| crystal | space group | case | method | remark | result | expt. |
|---|---|---|---|---|---|---|
| MgBe3Te4 | I-42m | - | DD-r2SCANH with spin-orbit coupling | - | DD-r²SCANH Eg(min. direct) − Eg(fundamental) 0.00 eV | - |
| Mg2Rh3Sb | R-3m | - | PBEsol | - | shear modulus G 59 GPa; tensile modulus 155 GPa | - |
| ZnHf4Se8 | F-43m | - | r2SCAN | - | net magnetization 0.00 μB per atom | - |
| LuVO3 | Pnma | - | r2SCAN+U | - | highest magnetic moment on any atom 1.52 Bohr magnetons; magnetisation μ0M 0.43 T; energy advantage of parallel spin alignment over the best alternative arrangement 5 meV per magnetic atom | ordered moment 1.2 μB (single crystal, for V, single-crystal neutron diffraction and spherical neutron polarimetry) |
| Cu3TaTe3Se | R3m | temperature: 300 | r2SCAN | - | lattice thermal conductivity κL in the c direction at 300 K from the phonon BTE with the r2SCAN functional 4.22 W/(m·K) | - |
| Be3MoN4 | P-43m | - | HSE06 | - | V/N 8.8 Å³ per atom | - |
| AgSn3 (001) surface | Pmmm | - | r2SCAN | perhaps lowered by a distortion | surface formation energy 0.31 J/m² | - |
| Cu3PdO4 | Cmmm | temperature: 300 | r2SCAN+U | - | four-phonon scattering fraction for heat-carrying modes at 300 K from the Boltzmann transport equation with r2SCAN+U 7.8 %; Λ50 (r2SCAN+U phonon BTE, 300 K) 125.1 nm; enhancement of lattice thermal conductivity by isotopic purification at 300 K (r2SCAN+U) 4.8 % | - |